Simulation summary

When orthorhombic O₄SiSn (space group No. 65) (-2% (001) biaxial strain) is calculated with rigid-ion Morse (force field), the volume is 9.8 Å³ per atom.
We ran rev-vdW-DF2 on hexagonal MoReTe₄ (space group No. 187) and found that its volume is 25.5 Å³ per atom.
When monoclinic As₅Ga₅InP (space group No. 8) (-1.5% (010) biaxial strain) is calculated with GFN1-xTB (tight binding), the volume is 23.5 Å³ per atom.
When rhombohedral Co₇Mo₃Ti₃ (space group No. 160) (+0.75% (112̄0) biaxial strain) is calculated with EAM (force field), the volume is 13.8 Å³ per atom.
When orthorhombic O₄TiW (space group No. 65) (+1% (010) biaxial strain) is calculated with MACE-MPA-0 (machine-learned potential) (remark: doubtful: it relaxed to a cell whose proportions differ from the given one's by over 8%), the volume is 11.7 Å³ per atom.
We ran DFT (PBE) on tetragonal O₆RuSr₂Zr (space group No. 87) (uniaxial [100] strain of +0.5%) and found that its volume is 13.3 Å³ per atom.
In the lab, unstrained O2Si (P42/mnm) shows a volume of 7.75 Å³/atom (diffraction). We ran PET-OMat-S (machine-learned potential) on rutile-type O₂Si (uniaxial [100] strain of -1.5%) and found that its volume is 8.0 Å³ per atom.
Experimentally, YTe (Fm-3m) has a volume of 28.57 Å³/atom (diffraction). We ran PET-MAD-S 1.6 (machine-learned potential) on rock-salt YTe (space group Fm-3m) and found that its volume is 29.1 Å³ per atom.
We ran DFT-LDA on hexagonal MoSSe (space group No. 187) and found that its volume is 18.2 Å³ per atom.
When trigonal CdTe₂Zn (space group No. 156) is calculated with r2SCAN meta-GGA, the volume is 31.6 Å³ per atom.
We ran SevenNet-l3i5 (machine-learned potential) on orthorhombic Hf₃Zn (space group No. 25) and found that its volume is 20.5 Å³ per atom.
We ran SevenNet-l3i5 (machine-learned potential) on rhombohedral AlBiO₆Sc₂ (space group No. 146) and found that its volume is 11.9 Å³ per atom.